Simulation summary

## AgTi [Pm-3m]
PBE results
C12: 103.2 GPa
C44: 65.22 GPa
highest spin moment of any atom: 0.744 μB
Poisson's ratio (Voigt–Reuss–Hill average): 0.368

## L10 iron platinum [P4/mmm]
PBEsol results
C12: 89.11 GPa
C13: 172.7 GPa
C33: 346.8 GPa
C44: 129.5 GPa
highest spin moment of any atom: 2.855 μB
Poisson's ratio (Voigt–Reuss–Hill average): 0.296
expt.: ordered moment 2.8 μB (for Fe, by neutron diffraction, on a bulk sample)

## β-cobalt
PBEsol results
C12: 192.5 GPa
C44: 162.4 GPa
highest spin moment of any atom: 1.612 μB
expt.: C12 160 GPa (298 K), C44 92 GPa (298 K); Co (cubic close-packed (fcc), nanocrystalline, Fm-3m): ordered moment 1.8 μB (film, 21.6 nm, for Co, 300 K, SQUID magnetometry)

## rock-salt CrN [Fm-3m]
PBEsol results
remark: not the ground state
C12: 79.78 GPa
C44: 62.90 GPa
highest spin moment of any atom: 1.931 μB
Poisson's ratio (Voigt–Reuss–Hill average): 0.289
longitudinal sound speed in the polycrystalline material: 6.973 km/s
polycrystalline transverse sound velocity: 3.800 km/s
expt.: ordered moment 2.4 μB (for Cr, in the orthorhombic phase below the Néel point, by neutron diffraction); CrN (Fm-3m): Poisson's ratio 0.22 (film)

## nickel [Fm-3m]
LDA results
C12: 207.6 GPa
C44: 159.4 GPa
highest spin moment of any atom: 0.602 μB
Poisson's ratio (Voigt–Reuss–Hill average): 0.302
longitudinal sound speed in the polycrystalline material: 6.511 km/s
polycrystalline transverse sound velocity: 3.465 km/s
expt.: C12 147.3 GPa (single crystal, 293 K, adiabatic), C44 124.2 GPa (fcc), ordered moment 0.6 μB (fcc, for Ni, 0 K, neutron diffraction), Poisson's ratio 0.31 (fcc), longitudinal speed of sound 5480 m/s, transverse speed of sound 3 km/s (isotropic)

## Heusler SnMnRu2
PBEsol results
remark: not the ground state
C12: 179.4 GPa
C44: 128.3 GPa
highest spin moment of any atom: 3.069 μB
Poisson's ratio (Voigt–Reuss–Hill average): 0.308
longitudinal sound speed in the polycrystalline material: 5.749 km/s
polycrystalline transverse sound velocity: 3.027 km/s
expt.: ordered moment 3.4 μB (for Mn, 15 K, neutron powder diffraction)

## AlCo2Ta [P4/mmm]
PBEsol results
C12: 121.4 GPa
C13: 180.9 GPa
C44: 111.4 GPa
highest spin moment of any atom: 0.725 μB
Poisson's ratio (Voigt–Reuss–Hill average): 0.350
longitudinal sound speed in the polycrystalline material: 5.204 km/s
expt.: AlCo2Ta (Fm-3m): ordered moment 0.75 μB (for Co)

## Fe [Im-3m]
LDA results
remark: doubtful
C12: 200.0 GPa
expt.: C12 141 GPa (α, bcc, single crystal, 298 K)

## Co2FeGa [Fm-3m]
PBEsol results
C12: 180.8 GPa
C44: 148.0 GPa
highest spin moment of any atom: 2.721 μB
Poisson's ratio (Voigt–Reuss–Hill average): 0.303
longitudinal sound speed in the polycrystalline material: 6.186 km/s
polycrystalline transverse sound velocity: 3.286 km/s

## SnCo2Zr [Fm-3m], using the TiCo2Sn cell parameters
PBEsol results
C12: 207.9 GPa
C44: 130.4 GPa
highest spin moment of any atom: 0.946 μB
Poisson's ratio (Voigt–Reuss–Hill average): 0.321
longitudinal sound speed in the polycrystalline material: 6.302 km/s
polycrystalline transverse sound velocity: 3.237 km/s

## Co3Au [Pm-3m]
r2SCAN results
C12: 146.5 GPa
C44: 119.8 GPa
highest spin moment of any atom: 2.008 μB
Poisson's ratio (Voigt–Reuss–Hill average): 0.294
longitudinal sound speed in the polycrystalline material: 4.935 km/s
polycrystalline transverse sound velocity: 2.664 km/s

## rock-salt nickel oxide
PBEsol results
remark: not the ground state
C12: 147.3 GPa
C44: 48.11 GPa
highest spin moment of any atom: 0.970 μB
Poisson's ratio (Voigt–Reuss–Hill average): 0.371
longitudinal sound speed in the polycrystalline material: 6.022 km/s
polycrystalline transverse sound velocity: 2.724 km/s
expt.: C12 125 GPa (NaCl-type, 296 K), C44 105 GPa, ordered moment 2 μB (for Ni, bulk), Poisson's ratio 0.28 (single crystal, 298 K), longitudinal speed of sound 6.58 km/s (298 K), transverse speed of sound 3.68 km/s (293 K)

## Co2Hf [Fd-3m]
PBEsol results
remark: doubtful
C12: 135.0 GPa
Poisson's ratio (Voigt–Reuss–Hill average): 0.270
longitudinal sound speed in the polycrystalline material: 5.111 km/s

## CuCo2 [P-3m1]
PBE results
C12: 125.3 GPa
C13: 91.76 GPa
C33: 320.1 GPa
C44: 64.06 GPa
highest spin moment of any atom: 1.631 μB
intraband plasma frequency ωp (isotropic average): 6.275 eV

## zinc-blende FeO [F-43m], on the lattice of ZnO
LDA results
C12: 153.8 GPa
C44: 3.27 GPa
highest spin moment of any atom: 3.656 μB
Poisson's ratio (Voigt–Reuss–Hill average): 0.479
longitudinal sound speed in the polycrystalline material: 5.814 km/s
polycrystalline transverse sound velocity: 1.166 km/s
expt.: FeO (Fm-3m): ordered moment 4.03 μB (for Fe, for the composition Fe₀.₉₉O, at 8 K, by neutron diffraction, on a powder); unstrained FeO (rock salt, Fm-3m): longitudinal speed of sound 6.35 km/s (polycrystal), transverse speed of sound 3.06 km/s (polycrystal)

## CdFeCo2 [Fm-3m], using the Co2FeAl cell parameters
PBE results
C12: 267.6 GPa
C44: 141.7 GPa
highest spin moment of any atom: 2.601 μB
Poisson's ratio (Voigt–Reuss–Hill average): 0.386